First-principles data

Formula & Space group & Case & Functional & Remark & Volume [Å³/atom] & experiment \\
\hline
barium titanium hafnium oxide BaTi$_2$HfO$_6$ & P4/mmm, no. 123 & at 4 GPa & DFT (r2SCAN) & - & 11.6 & - \\
cubic perovskite KSnI3 & Pm-3m & at 4 GPa & DFT (LDA) & - & 38.6 & - \\
potassium tetrafluorocuprate(II) & I4/mmm, no. 139 & - & DFT (PBEsol) & not the ground state & 15.0 & volume 15.64 Å³/atom (diffraction) \\
rubidium zinc arsenide RbZn$_4$As$_3$ & P4/mmm, no. 123 & +0.8% strain applied along the [110] axis & CHGNet 0.3.0+D3(BJ) (machine-learned potential) & - & 21.6 & unstrained RbZn4As3 (P4/mmm): volume 22.52 Å³/atom (200 K, diffraction) \\
CdZnS2 & P-4m2 & +0.5% biaxial strain in the (110) plane & DFT (PBE) & - & 23.1 & - \\
Zn$_2$HgS$_2$Se & P3m1, no. 156 & - & TPSS & - & 23.1 & - \\
CuTlC$_2$O$_6$ & R$\bar{3}$, no. 148 & - & DFT (PBE) & - & 11.7 & - \\
GST-225 & Cm, no. 8 & - & rev-vdW-DF2 & - & 32.6 & - \\
gallium indium oxide GaIn$_3$O$_6$ & R3, no. 146 & - & DFT (LDA) & - & 11.6 & - \\
c-indium sesquioxide & - & - & CHGNet 0.3.0 (machine-learned potential) & - & 13.6 & volume 12.94 Å³/atom (diffraction) \\
magnesiochromite (magnesium chromite) & - & - & CHGNet 0.3.0 (machine-learned potential) & not the ground state & 10.9 & volume 10.32 Å³/atom (293 K, diffraction) \\
Fe2Pt3Ni & P2/m & - & MACE-MPA-0 (machine-learned potential) & - & 13.9 & - \\
gallium aluminum arsenide Ga$_3$AlAs$_4$ & P$\bar{4}$m2, no. 115 & - & PET-OMat-S (machine-learned potential) & - & 23.7 & - \\
tungsten hafnium silicide W$_4$Hf$_3$Si$_5$ & Cm, no. 8 & -0.75% equibiaxial strain in (001) & DFT (PBE) & - & 16.6 & - \\
Sn3SiGe4 & Cm & +1% biaxial strain in the (001) plane & DFT (PBE) & - & 28.2 & - \\
gallium aluminum nitride Ga$_3$Al$_5$N$_8$ & P3m1, no. 156 & P3m1 ordering, 25% unlike pairs & SevenNet-0 (machine-learned potential) & - & 11.0 & - \\
Hg$_3$S$_2$Se & P3m1, no. 156 & - & Stillinger-Weber (force field) & - & 26.1 & - \\
delafossite copper indium oxide & R$\bar{3}$m, no. 166 & - & DFT (PBEsol) & - & 13.6 & volume 13.60 Å³/atom (diffraction) \\
zirconium tungsten molybdenum nitride ZrW$_2$MoN$_4$ & P2/m, no. 10 & +0.8% strain applied along the [100] axis & DFT (PBEsol) & - & 10.4 & - \\
MnS & I-4m2 & -2.25% biaxial strain in the (001) plane & PET-OMat-S (machine-learned potential) & - & 22.3 & unstrained MnS (F-43m): volume 21.95 Å³/atom (diffraction) \\
W$_3$Ta$_3$PtAg intermetallic & Pmmm, no. 47 & -2.25% equibiaxial strain in (001) & DFT (PBEsol) & - & 16.0 & - \\
BaSrRu2O6 & Amm2 & - & DFT (PBEsol) & - & 12.5 & - \\
Cu$_3$AsSe$_2$S$_2$ & Cmm2, no. 35 & - & DFT (r2SCAN) & - & 19.7 & - \\
Sn$_2$Ge$_3$Si$_3$ & Cm, no. 8 & +2.4% strain applied along the [100] axis & GFN1-xTB (tight binding) & - & 25.3 & - \\
In2SeS & R3m & - & PBE+D3(BJ) & - & 27.7 & - \\
10H-silicon carbide & P3m1, no. 156 & - & Vashishta (force field) & - & 10.3 & volume 10.34 Å³/atom (diffraction) \\
copper scandium oxide & P$\bar{6}$m2, no. 187 & at 2.5 GPa & PET-OMat-S+D3(BJ) (machine-learned potential) & - & 11.9 & CuScO2 (P63/mmc) at ambient pressure: volume 12.77 Å³/atom (100 K, diffraction) \\
Hf$_3$Ta$_2$ intermetallic & P3m1, no. 156 & - & DFT (PBEsol) & - & 20.1 & - \\
CaAg intermetallic & Cmcm, no. 63 & -0.5% equibiaxial strain in (001) & DFT (r2SCAN) & - & 26.7 & unstrained CaAg (Cmcm): volume 27.22 Å³/atom (diffraction) \\
rhenium boride Re$_3$B & Cmcm, no. 63 & at 15 GPa & DFT (r2SCAN) & - & 11.9 & Re3B (Cmcm) at ambient pressure: volume 12.21 Å³/atom (diffraction) \\
KCNSe & Pbcm, no. 57 & - & LAK & - & 22.3 & - \\
CsNiP$_3$O$_9$ & R3, no. 146 & - & MACE-MPA-0 (machine-learned potential) & - & 16.6 & - \\